Calculated properties

HfCo2Cu [P4/mmm] by LDA => total magnetic moment per atom 0.13 Bohr magnetons per atom
La-Ti-Pd compound LaTiPd2 [P4/mmm], fixed LaScPd2 cell by HSE (remark: doubtful) => Fermi velocity averaged over the Fermi surface 4.300 10⁵ m/s
Zr-Pt compound ZrPt8 [I4/mmm] by HSE => electronic density of states near the Fermi level (within about 0.2 eV) 0.709 states/eV per atom
Sr2TiPbO6 (strontium titanium lead oxide) [C2/m] by SOGGA (remark: doubtful) => mh* (harmonic average over directions) 1.987 m0
wurtzite ZnTe, strained +1.2% in shear between [11-20] and [0001] by MACE-MPA-0 (machine-learned potential) => E_strain 0.239 meV atom⁻¹, τ 0.213 GPa
A15 V3Sn, -1.5% uniaxial strain parallel to [110] by r²SCAN => electronic density of states near the Fermi level (within about 0.2 eV) 1.388 states/eV per atom, E_strain 0.890 meV atom⁻¹, longitudinal stress in uniaxial tension (+) or compression (−) -0.945 GPa
zinc-blende ZnSe [F-43m], +2% biaxial strain parallel to (110), zero out-of-plane strain by GGA-PBEsol => calculated minimum direct band gap 1.005 eV [experiment: unstrained ZnSe (F-43m): band gap 2.82 eV]
Mn-Pt-Ni compound MnPtNi4 [Cmmm], +0.75% uniaxial strain parallel to [100] by HSE => total magnetic moment per atom 1.33 Bohr magnetons per atom
Sr2Mn2OSe2F2 [I4/mmm], under an applied pressure of 12 GPa by HSE => total magnetic moment per atom 1.11 Bohr magnetons per atom
orthorhombic black P, strained +3% in shear between [100] and [001] by rVV10 => electronic density of states near the Fermi level (within about 0.2 eV) 0.026 states/eV per atom, E_strain 3.037 meV atom⁻¹, τ 1.587 GPa
Cd2Sc3InO8 (cadmium scandium indium oxide) [R-3m], -3.6% (0001) biaxial strain by r2SCAN+D3(BJ) => minimum optical phonon frequency ω_min at the Γ point (imaginary modes negative) 86.62 cm-1, direction-averaged optical dielectric constant 4.206, mean long-wavelength refractive index 2.051, signed birefringence (nε − nω) 0.072
BaTl2As2 (barium thallium arsenide) [R-3m] by r2SCAN+D4 => calculated band gap 0.00 eV
V-Ni compound VNi2 [Cmcm], fixed NbNi2 cell by TASK => calculated band gap 0.00 eV
In2BiSbS2 [Cm] by HSE06+D3(BJ) => InSbS–InBiS mixing energy (C2/m endmembers as reference) 0.986 meV atom⁻¹
Nb-Ru compound Nb2Ru [P-3m1], under an applied pressure of 2 GPa by r²SCAN => calculated band gap 0.00 eV
AlGeTe3 [C2/m] by GW (G0W0 from r2SCAN) => calculated band gap 1.85 eV
Rb-Li-Bi compound RbLi2Bi [R-3m] by PBEsol+D3(BJ) (remark: doubtful: the gap is so narrow that the bands may be inverted) => conduction-band effective mass 0.09 m0
Hf-Au-Ga compound HfAuGa [F-43m], +3% (001) biaxial strain by HSE => calculated minimum direct band gap 1.068 eV
CoPdAgIn [Pmmm], on the lattice of PtPdAgIn by optB88-vdW => electronic density of states near the Fermi level (within about 0.2 eV) 0.885 states/eV per atom, Fermi velocity averaged over the Fermi surface 1.909 10⁵ m/s, DOS spin polarization near EF -62.12 %, max. atomic spin moment ms 1.409 Bohr magnetons
IrRhPt10 [I4/mmm] by LDA => calculated band gap 0.00 eV
hexagonal NbB2 by GGA-PBEsol => formation enthalpy -0.79 eV atom⁻¹ [experiment: formation enthalpy -198 kJ/mol (298 K, calorimetry)]
Zr2S3Te [P3m1] by r2SCAN+rVV10 => electronic density of states near the Fermi level (within about 0.2 eV) 0.210 states/eV per atom
Eu-Ca-Zn compound EuCa3Zn2 [P4mm] by LDA (VWN) => total magnetic moment per atom 1.19 Bohr magnetons per atom
La-Zn-Al compound LaZnAl [Imm2], -1% (001) biaxial strain by r2SCAN+SOC => electronic density of states near the Fermi level (within about 0.2 eV) 0.474 states/eV per atom, E_strain 1.753 meV atom⁻¹, mean in-plane stress σ∥ (positive = tensile) -1.224 GPa